Calculated properties

compound  space group  system  method  remark  result  experiment
gaseous V(O)H2  -  name: dihydridooxovanadium  binary-encounter-Bethe (BEB) theory on Hartree-Fock orbitals with an ωB97M-V threshold  not checked against measurements; its ionization threshold is unsure; Hartree-Fock's electronic state may differ from DFT's  maximum total EI cross section 6.04 Å²; E(σ_max) for electron-impact ionization 77 eV  -
gaseous Rh(hfac)(CO)  -  name: carbonyl(hexafluoroacetylacetonato)rhodium  ωB97X-D3(BJ)  -  shortest Rh–O bond length (central atom to ligand) 1.993 Å; longest centre–ligand distance r_max(Rh–O) 2.007 Å; r(Rh-C) (center to ligand) 1.861 Å; smallest angle subtended at rhodium by its carbon and oxygen neighbours 90 deg; largest C–Rh–O bond angle 178 deg; angle O-Rh-O 93 deg  -
cubic intermetallic Al3Sc  #221  stoichiometric compound  PBEsol + transition-state theory with r2SCAN vibrations  the same calculation in r2SCAN missed its lab check on diffusion in compounds; a lower path may exist  E_a(D_f.u., 300 °C) for net transport of whole formula units, non-tracer 3.97 eV; log10 D of whole formula units (D in cm²/s, net transport, not tracer) at 100 °C -52.4; log10 D of whole formula units (D in cm²/s, net transport, not tracer) at 300 °C -33.7; log10 D of whole formula units (D in cm²/s, net transport, not tracer) at 400 °C -28.5  -
amorphous SiO2 with 4.1×10¹⁴ OH/cm²  -  tris(acetylacetonato)ruthenium adsorbed on a full inhibitor layer of (dimethylamino)trimethylsilane (bound by SiMe3(NMe2) + H* → SiC3H9* + C2H7N; 2.8 per nm²), in-plane cell area 1.45 nm²  transition-state theory on optB88-vdW//r2SCAN+rVV10  not checked against measurements; crowded by its periodic images; one patch of a glass that a learned potential made; the slab has a lower form; with estimated vibrations  activation energy for molecular desorption from the Arrhenius equation at 250 °C 1.12 eV; log10 of the molecular desorption rate constant in s⁻¹ at 150 °C 5.9; log10 of the molecular desorption rate constant in s⁻¹ at 250 °C 8.5; log10 of the molecular desorption rate constant in s⁻¹ at 350 °C 10.2  -
dissociation of adsorbed MoOF into adsorbed MoF and O on N-precovered Mo(110) (7.1 N atoms per nm²)  -  slab cell with a surface area of 1.12 nm²  harmonic transition-state theory on optB88-vdW//rev-vdW-DF2  the same calculation in rev-vdW-DF2 missed its lab check on clean surfaces' barriers; the layer rearranges into a higher form than its reference, and a lower one may exist; the barrier may be too high, as the path starts above the reactants' lowest state; the saddle has no imaginary mode on a rigid slab  200 °C forward rate constant, log10(k/s⁻¹) 8.4; 300 °C forward rate constant, log10(k/s⁻¹) 9.1; 400 °C forward rate constant, log10(k/s⁻¹) 9.6; common logarithm of the rate constant of the back reaction in s⁻¹ per site, at 300 °C and unit coverages 4.0  -
alpha-MoSi2  -  Li_Mo center  PBEsol  not checked against measurements  algebraically smallest eigenvalue of P_ij, the elastic dipole tensor (positive if the crystal expands) 1.3 eV; intermediate eigenvalue of the elastic dipole tensor (positive for lattice expansion) 1.3 eV; P_1 (elastic dipole principal values ordered P_1 ≥ P_2 ≥ P_3, positive for dilatation of the crystal) 1.5 eV  -
amorphous Ga-Zn-O with Ga:Zn = 1:5  -  Zn atom (neighbours O at 1.98, 2.00 and 2.06 Å; H at 1.67 Å; nearest metal Zn at 2.88 Å; 1.67 Å from the defect) at an O vacancy holding one H (charge -1; as H on metal; the missing O was bonded to 1 Ga and 2 Zn; nearest metals Zn at 1.8 Å, Zn at 2.1 Å, Zn at 2.7 Å, Zn at 2.7 Å and Ga at 2.9 Å)  HSE06 on r2SCAN geometries  such values missed their lab check; a learned potential made the glass; metals trap two of the electrons, and in HSE06 such forms are almost never as stable as charge +1  ⁶⁷Zn NQCC (C_Q) 11.2 MHz; EFG asymmetry parameter η 0.69  -
wurtzite GaN co-doped with Sr (8.33% of cation sites) and Si (8.33% of cation sites)  -  σ = 0, monodomain, single SQS configuration, Ga40Sr4Si4N48  HSE06  not checked against measurements  stiffness matrix element C11 308 GPa; stiffness matrix element C12 120 GPa; stiffness matrix element C13 101 GPa; stiffness matrix element C33 327 GPa; stiffness matrix element C44 84 GPa  -
bare (111) face of copper  -  reaction [CH3S]* + HfCp(NMe2)3 → NMe2* + [CH3S]Hf(C5H5)(NMe2)2 (HfCp(NMe2)3 = (cyclopentadienyl)tris(dimethylamido)hafnium) at a full inhibitor layer of methanethiol (bound by MeSH → CH3S* + ½ H2; 6.1 per nm²), less one molecule per cell,, in-plane cell area 1.48 nm²  r2SCAN+rVV10  -  d(Hf–S) of the reacting pair at the TS 2.62 Å; d(Hf–N) of the reacting pair at the TS 3.69 Å; d(N–Cu) of the reacting pair at the TS 1.95 Å  -
gas-phase reaction SiHMe3 + H2O → SiMe3(OH) + H2  -  -  PBE0-D3(BJ)  -  reaction enthalpy ΔH_r at T = 298 K -83.0 kJ mol⁻¹; ΔrS(298 K, 1 bar) -19 J/(mol K)  -
a free-standing (-201) film of 2 cation layers cut from θ (C2/m) Al2O3  -  indexed on a 11.8 × 2.9 × 5.6 Å cell, bare  PBEsol on r2SCAN+rVV10 geometries  not checked against measurements; the film left that phase as it relaxed, and what it became depends on the search  slab energy in excess of the bulk crystal divided by the total area of both surfaces 0.964 J/m²; energy relative to the bulk α (corundum, R-3c) phase 713.0 meV per cation; magnitude of the vacuum-level offset between the two faces 1.56 eV  -
Si2N2O  Cmc21  O on N's site, charge +1, C1 symmetry  HSE06 at r2SCAN's lattice  -  mean separation of the defect's oxygen atom from 3 neighbouring silicon atoms 1.782 Å  -
monoclinic indium gallium zinc oxide (InGaZnO4)  #10  Zn_i center, Ga and Zn ordered in rows, charge +2, on the In site with 6 O at 2.17 to 2.23 Å, atom: Zn with 4 O at 1.93 to 1.94 Å, 1 In at 2.47 Å, 2 Zn at 2.67 Å and 1 Ga at 2.71 Å, part of the defect  r2SCAN  metastable, as the same atoms form a lower defect  ground-state Bader charge of Zn 1.19 e; Zn Bader charge variation ΔQ with respect to the perfect lattice -0.14 e  -
TiC  Fm-3m  H trapped at a vacancy of C, H next to 6 Ti  PBEsol on rescaled r2SCAN geometries  not checked against measurements  vacancy trapping energy of interstitial hydrogen neglecting zero-point energy (positive when trapping is favorable) 1.88 eV; E_b(H–vacancy) for interstitial H (positive = bound, incl. r²SCAN ZPE) 2.04 eV  -
Ge  -  Ir_Ge center, total spin moment of 1 μB in the 0 charge state and 0 μB in the -1 charge state  r2SCAN  the spin is unsure; one charge would lose its carrier to a band; such energies were too low in their lab check  vertical photoionization energy for electron emission from charge state -1 0.18 eV; vertical luminescence energy for valence-band hole capture, initial defect charge -1 0.27 eV  -
Ru(CH3C(O)CC(CH3)O)* on Al-terminated RuAl(100)  -  -  rev-vdW-DF2  -  shortest adsorbate-to-substrate Ru–Al bond distance 2.36 Å; shortest Ru-Ru bond length at the adsorbate/surface interface 2.99 Å; shortest adsorbate-to-substrate O–Al bond distance 1.82 Å; shortest adsorbate-to-substrate C–Al bond distance 2.28 Å; largest C-C bond length inside the adsorbate 1.51 Å; longest intra-adsorbate C-O bond length 1.33 Å  -
AuCu3-type LaPb3  -  -  r2SCAN  -  a 4.949 Å  a = 4.941 Å (diffraction)
orthorhombic titanium boride (Ti3B4)  #71  -  r2SCAN  -  a 3.033 Å; unit-cell parameter b 3.2565 Å; c lattice constant 13.7196 Å  a = 3.259, b = 13.73, c = 3.032 Å (powder X-ray diffraction, on the paper's own axes)
amorphous phase of In-Ga-Zn-O with 1:1:2 cation stoichiometry  -  O atom (bonded to 1 In and 2 Zn; 2.61 Å from the defect) at an O vacancy holding two H (charge 0; as two H on metals; the missing O was bonded to 2 In and 2 Zn; nearest metals Zn at 2.1 Å, Zn at 2.2 Å, In at 2.2 Å, In at 2.5 Å and Zn at 3.5 Å)  r2SCAN  such values missed their lab check; a learned potential made the glass  C_Q (e²qQ/h) of ¹⁷O 3.78 MHz; EFG asymmetry parameter η 0.20  -
wurtzite-structure ZnO with 16.7% of its cation sites occupied by Mg  -  σ = 0, monodomain, single SQS configuration, Zn40Mg8O48  r2SCAN  not checked against measurements  piezoelectric stress constant e33 1.32 C/m²; piezoelectric stress constant e31 -0.63 C/m²; piezoelectric stress constant e15 -0.48 C/m²; effective e31 of a clamped film -1.32 C/m²  -
Si(100)-(2×1), with one OH and one H on each dimer, and every OH on the same side of the row  -  band of the O-H stretch of OH bonded to Si (4 modes per cell), 1.2 nm² cell  PBEsol  not checked against measurements; rough, from few k-points  infrared band strength per cell, summed over the two in-plane axes 280 km/mol  -
amorphous In-Ga-Zn oxide (In:Ga:Zn = 2:1:1)  -  O atom (bonded to 3 In and 1 Ga; 2.91 Å from the defect) at interstitial H (charge -1; as a hydroxyl; nearest metals Ga at 2.4 Å, Ga at 2.7 Å, In at 2.7 Å, Ga at 2.8 Å and Ga at 3.1 Å)  HSE06 on r2SCAN geometries  such values missed their lab check; a learned potential made the glass; the structure isn't a minimum in HSE06; it may ionize in a larger cell; metals trap two of the electrons, and in HSE06 such forms are almost never as stable as charge +1  C_Q (e²qQ/h) of ¹⁷O 2.58 MHz  -
one Ni atom on a free-standing trigonal-prismatic (1H) MoS2 monolayer missing two adjacent S atoms from its upper face  -  relaxed adsorption configuration, approached from below  r2SCAN+rVV10  -  Bader charge of Ni 0.43 e; Hirshfeld atomic spin moment, Ni 0.00 μ_B; net spin magnetization 0 μ_B; r_min(Ni–S) 2.10 Å; r_min(Ni–Mo) 2.52 Å  -
SiCl(a) + H(a) → HCl(a) + Si(a) on W(110)  -  -  harmonic transition-state theory on optB88-vdW//rev-vdW-DF2  the same calculation in rev-vdW-DF2 missed its lab check on barriers; only an estimate, as no saddle converged  log10 of the site-normalized forward rate constant in s⁻¹ at unit coverages, 200 °C -10.4; log10 of the site-normalized forward rate constant in s⁻¹ at unit coverages, 300 °C -6.1; log10 of the site-normalized forward rate constant in s⁻¹ at unit coverages, 400 °C -3.2; common logarithm of the rate constant of the back reaction in s⁻¹ per site, at 300 °C and unit coverages 7.5  -
polar orthorhombic (Pca21) Hf0.5Zr0.5O2 with Be on 3.12% of the cation sites and compensating vacancies on 1.56% of the O sites  -  stress-free, one quasi-random Zr16Hf15BeO63 cell  HSE06  not checked against measurements  lattice constant a 5.252 Å; b-axis lattice parameter 5.044 Å; c-axis lattice constant 5.090 Å  -
neutral C atom interacting with a neutral Lu atom in vacuum  -  lowest electronic state found, classical scattering, repulsive part of the potential, Lu projectile on a stationary C target, lab-frame energy  scalar-relativistic r2SCAN  not checked against measurements  nuclear stopping cross-section S_n(E) at E = 1557 eV 473 eV Å²; nuclear stopping cross-section S_n(E) at E = 4670 eV 864 eV Å²; nuclear stopping cross-section S_n(E) at E = 15567 eV 1430 eV Å²; nuclear stopping cross-section S_n(E) at E = 46702 eV 2020 eV Å²  -
bare (0001) face of ruthenium  -  reaction Hf(NMe2)4 → Hf(NMe2)3* + NMe2* (Hf(NMe2)4 = tetrakis(dimethylamido)hafnium), in-plane cell area 1.01 nm²  r2SCAN+rVV10  this method missed its lab check on barriers; crowded by its periodic images  barrier height measured from the adsorbed state 0.80 eV; E_TS relative to the separated reactants -3.19 eV  -
V_O near the a-HfO2/a-SiO2 interface  -  depth in a-HfO2 = 0.3 Å, relative to interface 1  r2SCAN  one site in one model; a metastable level in HSE06; the same calculation in HSE06 missed its lab check  (+1/0) charge transition level above the VBM of amorphous HfO2 1.65 eV  -
reaction CH3C* → CH2C* + H* on Si-terminated ZrSi2(021) (axes c < a < b)  -  -  harmonic transition-state theory on r2SCAN+rVV10//rev-vdW-DF2  the same calculation in rev-vdW-DF2 missed its lab check on barriers  200 °C forward rate constant, log10(k/s⁻¹) 3.5; 300 °C forward rate constant, log10(k/s⁻¹) 5.0; 400 °C forward rate constant, log10(k/s⁻¹) 6.0; common logarithm of the rate constant of the back reaction in s⁻¹ per site, at 300 °C and unit coverages 6.8  -
hexagonal aluminum nitride (AlN)  #186  wurtzite, equibiaxial tensile strain in the (10-10) plane, out-of-plane stress relaxed  r2SCAN  -  d(Al–N) of the most stretched bond at biaxial strain ε = 0% 1.899 Å; d(Al–N) of the most stretched bond at biaxial strain ε = 0.8% 1.908 Å; d(Al–N) of the most stretched bond at biaxial strain ε = 2% 1.923 Å; d(Al–N) of the most stretched bond at biaxial strain ε = 4% 1.952 Å; d(Al–N) of the most stretched bond at biaxial strain ε = 6% 1.984 Å; d(Al–N) of the most stretched bond at biaxial strain ε = 8% 2.020 Å  -
decomposition of surface-bound SiH2Cl2 to surface-bound SiHCl2 and hydrogen adatom on Ir(111)  -  -  r2SCAN+rVV10//rev-vdW-DF2  the same calculation in rev-vdW-DF2 missed its lab check; it probably has a faster way to split; no saddle, as the path falls straight to the products; a reactant or product has no intact minimum  E_max of the proposed path vs. gas-phase reactant -1.59 eV  -
cubic SiC  #216  (110) APB, slid off the ideal structure parallel to the fault plane, biaxially compressed by 2% in that plane  PBEsol on r2SCAN geometries  not checked against measurements  fault energy per unit area 2159 mJ/m²  -